DFT results

Compound	Symmetry	System	Theory	Remark	Result	experiment
TaLi7O6	R3, rhombohedral	-1.2% [0001] uniaxial strain	HSE06	-	calculated minimum direct band gap 6.346 eV	-
ZrZn2	P-62m	-	HSE06	-	volume 17 Å3/atom	ZrZn2 (Fd-3m): volume 16.86 Å³/atom (diffraction)
ceria (CeO2)	Fm-3m	+2% biaxial strain in the (001) plane	DD-r²SCANH	-	calculated band gap 3.1 eV	unstrained CeO2 (fluorite, Fm-3m): band gap 3.25 eV (powder, diffuse reflectance)
InAlAsP	Pmmn	-	r2SCAN	doubtful: it includes the strain energy of another functional's geometry	formation energy per atom -0.2 eV/atom	-
NbSnS2Se2	P-6m2	at 1.5 GPa	LDA	-	volume 20 Å3/atom	-
Ga2AlBaSi	I4mm, tetragonal	-	PET-MAD-S 1.6 (machine-learned potential)	-	G_VRH 30.09 GPa; Young's modulus (Voigt–Reuss–Hill average) 76.36 GPa; elastic stiffness coefficient c11 77.24 GPa; elastic stiffness coefficient c12 51.12 GPa; elastic stiffness coefficient c13 35.44 GPa; elastic stiffness coefficient c33 97.32 GPa	-
SnHfS4	I-4, tetragonal	-	GW (G0W0@HSE06)	-	calculated minimum direct band gap 3.498 eV	-
Rb4SeTe	R-3m, rhombohedral	(11-20) in-plane biaxial strain of -3.6%	PBEsol	-	volume 44 Å3/atom	-
Zn3As2O8	P-1, triclinic	-	LDA	-	CBM effective mass 0.33 m_e	-
CdCaPH	P63mc, hexagonal	-	PBEsol	-	CBM effective mass 0.44 m_e	-
AlGaIn3As5	R3m, rhombohedral	-	r2SCAN	-	volume 26 Å3/atom	-
AlZn2AuTe4	I-42m, tetragonal	-	optPBE-vdW	-	lowest ω_opt(Γ) (< 0 if imaginary) 27.13 cm^-1	-
Zr4Sc2C3	C2/m	-	HSE06	-	density of states N(E) averaged over approximately EF ± 0.2 eV 0.506 states/eV per atom	-
Ge3Si2C	I-4m2, tetragonal	-	LDA	-	density of states N(E) averaged over approximately EF ± 0.2 eV 0.054 states/eV per atom; G_VRH 65.02 GPa; Young's modulus (Voigt–Reuss–Hill average) 159.6 GPa; elastic stiffness coefficient c11 182.1 GPa; elastic stiffness coefficient c12 41.92 GPa; elastic stiffness coefficient c13 63.28 GPa	-
CrWSi4	F222	-	optB88-vdW	-	density of states N(E) averaged over approximately EF ± 0.4 eV 0.340 states/eV per atom	-
Pd3Sc2Mg	P4/mmm, tetragonal	+2.4% [110] uniaxial strain	r2SCAN	-	lowest ω_opt(Γ) (< 0 if imaginary) 76.30 cm^-1	-
Si5CGe4	R3m	-1% uniaxial strain along [0001]	SevenNet-l3i5 (machine-learned potential)	-	lowest ω_opt(Γ) (< 0 if imaginary) 57.55 cm^-1	-
CdCaCs2P2	P-4m2, tetragonal	-	N12	-	volume 31 Å3/atom	-
AlGaZnS3O	P1, triclinic	-	SevenNet-0 (machine-learned potential)	-	bulk modulus 51 GPa	-
InAuSe2	P1, triclinic	-	PBEsol	-	vt (polycrystal) 1.169 km/s; Debye temperature from elastic constants 132.0 K	-
ScFrTe2	P63/mmc, hexagonal	-	MS0	-	calculated minimum direct band gap 1.837 eV	-
Lu2CaSbN	P4/mmm, tetragonal	-	PET-MAD-S 1.6 (machine-learned potential)	-	bulk modulus 80 GPa	-
B3 MgS	-	-	WC	-	volume 23 Å3/atom	MgS (Fm-3m): volume 17.61 Å³/atom (diffraction)
TiN	-	-	r2SCAN	-	density of states N(E) averaged over approximately EF ± 0.4 eV 0.409 states/eV per atom; Γ-point frequency of the computational cell's topmost phonon branch 566.2 cm^-1	-
orthorhombic NiSi	Pnma, orthorhombic	under uniaxial strain of +2.25% in the [010] direction, other dimensions fixed	r2SCAN	-	density of states N(E) averaged over approximately EF ± 0.2 eV 0.256 states/eV per atom; E_strained − E_unstrained 4.960 meV atom⁻¹; uniaxial stress (tension positive) 5.855 GPa	-
SnMnNa2Br6	R3, rhombohedral	-	r2SCAN	-	formation energy per atom -1.4 eV/atom	-
AlSc2Y3N6	P4/mmm, tetragonal	-	PET-MAD-S 1.6 (machine-learned potential)	-	elastic stiffness coefficient c44 139.9 GPa; Poisson's ratio (Voigt–Reuss–Hill average) 0.174; longitudinal sound velocity vl (polycrystalline) 8.235 km/s; vt (polycrystal) 5.174 km/s; Debye temperature from elastic constants 725.1 K	-
Hg4Se3S	Amm2, orthorhombic	4 GPa	MACE-MPA-0 (machine-learned potential)	without LO-TO splitting	ω_max(Γ) 255 cm^-1	-
Ga2Rh3Sr	P6/mmm, hexagonal	-	PET-OMat-S (machine-learned potential)	-	G_VRH 58.17 GPa; Young's modulus (Voigt–Reuss–Hill average) 149.6 GPa; elastic stiffness coefficient c11 170.4 GPa; elastic stiffness coefficient c12 67.71 GPa; elastic stiffness coefficient c13 89.06 GPa; elastic stiffness coefficient c33 238.6 GPa	-
MoTa2NbB4	Amm2, orthorhombic	-	r2SCAN	-	density of states N(E) averaged over approximately EF ± 0.2 eV 0.294 states/eV per atom	-
In4P3As	P3m1, trigonal	+1.6% [0001] uniaxial strain	DD-RSH-CAM	-	calculated band gap 0.9 eV	-
NaZnAs	P-6m2	-	MACE-MPA-0 (machine-learned potential)	-	volume 24 Å3/atom	-